DFT results

When orthorhombic RbCuO2 in #63 is calculated with DFT (r2SCAN) (remark: without LO-TO splitting), the top optical phonon is 671 cm-1.

We ran r²SCAN+U on cubic Mg3VO4 in #221 (remark: without LO-TO splitting) and found that its top optical phonon is 535 cm-1.

When zinc-blende AlAs is calculated with HSEsol (remark: without LO-TO splitting), the top optical phonon is 366 cm-1. Experimentally, it has a highest zone-centre phonon of 363 cm⁻¹ (zinc blende, Raman).

When K2Cd(CO3)2 in R-3m is calculated with DFT (r2SCAN) (remark: without LO-TO splitting), the top optical phonon is 1414 cm-1.